DFT results

Compound & Symmetry & Theory & Remark & Enthalpy of formation [eV atom⁻¹] & experimental value \\
\hline
NiAs-type MnAs & - & GGA-PBE & - & -0.22 & formation enthalpy -57.3 kJ/mol (kaneite, single crystal, 298.15 K) \\
rhombohedral ordered Hg$_{0.5}$Zn$_{0.5}$Se & No. 160 & rev-vdW-DF2 & - & -0.38 & - \\
tetragonal BaCu$_2$PI & No. 107 & PW91 & doubtful: it includes the strain energy of another functional's geometry & -0.71 & - \\
cubic InFeO$_3$ & No. 221 & GGA-PBEsol & - & -1.11 & - \\
trigonal ordered Sn$_{0.75}$Si$_{0.25}$O$_2$ & No. 156 & revPBE & doubtful: it includes the strain energy of another functional's geometry & -1.48 & - \\
KAlSiO4 & P31c & MACE-MPA-0 (machine-learned potential) & - & -2.95 & KAlSiO4 (kalsilite, P63): formation enthalpy -2114.5 kJ/mol (298 K) \\
monoclinic LaScO$_3$ & No. 10 & GGA-PBE & - & -3.36 & - \\
tetragonal ordered CdHf$_{0.5}$Zr$_{0.5}$O$_3$ & No. 123 & WC & - & -2.29 & - \\
hexagonal ordered MnS$_{0.5}$Se$_{0.5}$ & No. 187 & GGA-PBEsol & doubtful & -0.48 & - \\
monoclinic Pd$_3$AgCu$_2$Sn$_2$ & No. 6 & GGA-PBE & - & -0.25 & - \\
tetragonal ordered In$_{0.5}$Al$_{0.5}$N & No. 123 & MACE-MPA-0 (machine-learned potential) & - & -0.25 & - \\
rhombohedral ordered Ge$_{0.5}$Si$_{0.5}$Sb & No. 160 & PET-OMAD-S (machine-learned potential) & doubtful: it includes the strain energy of another functional's geometry & 0.26 & - \\
trigonal ordered Sn$_{0.4375}$Ge$_{0.125}$Si$_{0.4375}$ & No. 156 & r²SCAN & - & 0.18 & - \\
trigonal ordered In$_{0.5}$Ga$_{0.25}$Al$_{0.25}$N & No. 156 & r2SCAN+D3(BJ) & doubtful: it includes the strain energy of another functional's geometry & -0.58 & - \\
monoclinic LaAlTa$_2$O$_8$ & No. 3 & GGA-PBEsol & doubtful: it includes the strain energy of another functional's geometry & -2.99 & - \\
Ag3Sn & Pm-3m & SevenNet-l3i5 (machine-learned potential) & - & 0.00 & Ag3Sn (Pmmn): formation enthalpy -18.8 kJ/mol (extrapolated from measurements at 327 to 427 K, at 298 K, by electromotive force measurements) \\